HSE06@PBE gives BaPSe3 in #14 (under uniaxial strain of -0.8% in the [001] direction) a calculated band gap of 3.05 eV. GGA-PBEsol gives KNaI2 in #166 a hole mass (harmonic mean over directions) of 0.893 m_e, a shear modulus (Hill average) of 7.37 GPa, a Young's modulus (Hill average) of 18.91 GPa, an elastic constant C11 of 22.74 GPa and an elastic constant C12 of 8.59 GPa. PET-OMat-S (machine-learned potential) predicts that rock-salt ScN in Fm-3m (-3.6% uniaxial strain along [110]) has a volume of 11.3 Å³ per atom. As measured, unstrained ScN (Fm-3m) has a volume of 10.94 Å³/atom (diffraction). GGA-PBE predicts that BaSrZr2O6 in Fm-3m (remark: doubtful) has a hole mass (harmonic mean over directions) of 1.257 m_e.